First-principles data

Calculations on monoclinic WMoS₂Se₂ (No. 6) ((001) in-plane biaxial strain of -4.5%) with GW (G0W0@PBE) (remark: doubtful) yield a calculated direct band gap of 1.505 eV. Experimentally, WMoS2Se2 (alloy, P63/mmc) has an optical gap of 1.74 eV (nanostructure, UV-Vis absorbance).
With PBEsol, we obtain for trigonal HgZn₃S₃Se (No. 156) ([11̄00] axis strained uniaxially by +2%) a mean transverse strain ε_trans of -0.612 %.
Calculations on BaSrZr2O6 (P4/mmm) with PBEsol yield a heat of formation of -3.38 eV per atom.
With PBE, we obtain for Sc4Y3N7 (Cm) (remark: doubtful: it includes the strain energy of another functional's geometry) a heat of formation of -1.77 eV per atom.
Calculations on trigonal Sn₂Ge₃Pb₃ (No. 156) with r²SCAN yield a density ρ of 6.819 g/cm3, an average nearest-neighbour interatomic distance of 2.726 Å, a lattice constant a of 4.505 Å, a unit cell dimension c of 14.92 Å and an avg. NN distance at the Pb site (4 neighbors) of 2.835 Å.
Calculations on HfVO4 (I-4m2) with PBE yield a magnetization M of 0.17 μB/atom.
Calculations on rhombohedral lithium silver fluoride (LiAgF₂) (No. 166) (-3% [11̄00] uniaxial strain, lateral dimensions fixed) with PBE yield a low-frequency dielectric constant of 8.6.
Calculations on tetragonal Cu-Al compound CuAl (No. 123) (at the lattice parameters of TiAl) with PBE+rVV10L yield a lowest zone-center optical phonon frequency (negative if imaginary) of 110.2 cm-1.
With TPSS, we obtain for rutile niobium dioxide a cell volume per atom of 12.3 Å^3/atom. In experiments on NbO2 (I41/a), the volume is 11.69 Å³/atom (diffraction).
With SevenNet-l3i5 (machine-learned potential), we obtain for orthorhombic titanium orthosilicate (No. 30) a B_0 of 231 GPa.
Calculations on In2AlPSb2 (Cm) (+1.6% biaxial strain in the (001) plane) with PBE yield a cell volume per atom of 31.0 Å^3/atom.
Calculations on rhombohedral silver chromium diselenide (No. 160) (ferromagnetic (101̄1) sheets with alternating magnetization) with WC (remark: doubtful: it includes the strain energy of another functional's geometry) yield an energy difference ΔE relative to the ferromagnetically initialised solution of 23.78 meV per Cr atom.
Calculations on tetragonal strontium hafnium zirconium oxide (Sr₂HfZrO₆) (No. 127) with HSE06@PBE yield a calculated E_gap of 5.63 eV.
Calculations on tetragonal barium iron tantalate (No. 123) with PBEsol (remark: not the ground state) yield a cell volume per atom of 13.1 Å^3/atom.
Calculations on a 2D form of MoReS₂Te₂ (uniaxially strained by +1.2% along a shortest lattice vector) with PBEsol yield a lattice constant a of 3.280 Å, a lattice constant b of 5.717 Å, an average nearest-neighbour interatomic distance of 2.484 Å, a distance between the outermost atomic planes of 3.584 Å, a min. Mo–1NN distance of 2.397 Å and a distance from molybdenum to the furthest atom in its first coordination sphere of 2.466 Å.
Calculations on bcc antimony with PBE yield a cell volume per atom of 27.9 Å^3/atom. In experiments on Sb (R-3m), the volume is 30.21 Å³/atom (299 K, diffraction).
Calculations on a 2D form of SnPtS₃Se (uniaxially strained by +6% along a shortest lattice vector) with PBEsol (remark: doubtful) yield an E_vac − E_CBM of 5.14 eV.
Calculations on L12 Pt3In (Pm-3m) (-1.6% biaxial strain in the (111) plane) with revPBE yield a N(E_F) of 0.765 states/eV per atom and an avg. Fermi velocity v_F of 3.970 10⁵ m/s.
With rev-vdW-DF2, we obtain for CoPt2NiSi4 (Pm) (-3% biaxial strain in the (010) plane, other dimensions held) (remark: doubtful: the average over energy may be far from the value at the Fermi level itself, and can even change the other way) a DOS within ~0.2 eV of E_F of 0.275 states/eV per atom.
Calculations on monoclinic MnS₂O₆ (No. 14) with PBE+U yield a cell volume per atom of 15.0 Å^3/atom.
Calculations on hexagonal hafnium silicide (Hf₅Si₃) (No. 193) with PBE yield a density ρ of 10.94 g/cm3, an average nearest-neighbour interatomic distance of 2.718 Å, a lattice constant a of 7.886 Å, a unit cell dimension c of 5.503 Å and a mean radius of the first coordination shell around the hafnium site of 3.083 Å. Experiment gives Hf5Si3 (P63/mcm) a density of 10.837 g/cm³ (X-ray) and a = 7.89, c = 5.55 Å (Mn5Si3 type).
Calculations on trigonal magnesium zinc oxide (MgZn₅O₆) (No. 157) with GW (G0W0@PBE) yield a calculated direct band gap of 2.260 eV.
Calculations on monoclinic In₂GaBN₄ (No. 6) with LAK yield a calculated direct band gap of 1.158 eV.
With rev-vdW-DF2, we obtain for monoclinic tin cadmium oxide (Sn₃CdO₄) (No. 12) ((001) in-plane biaxial strain of +1.2%) an E_strain of 1.721 meV per atom and a half-trace of the in-plane stress tensor (compression negative) of 1.542 GPa.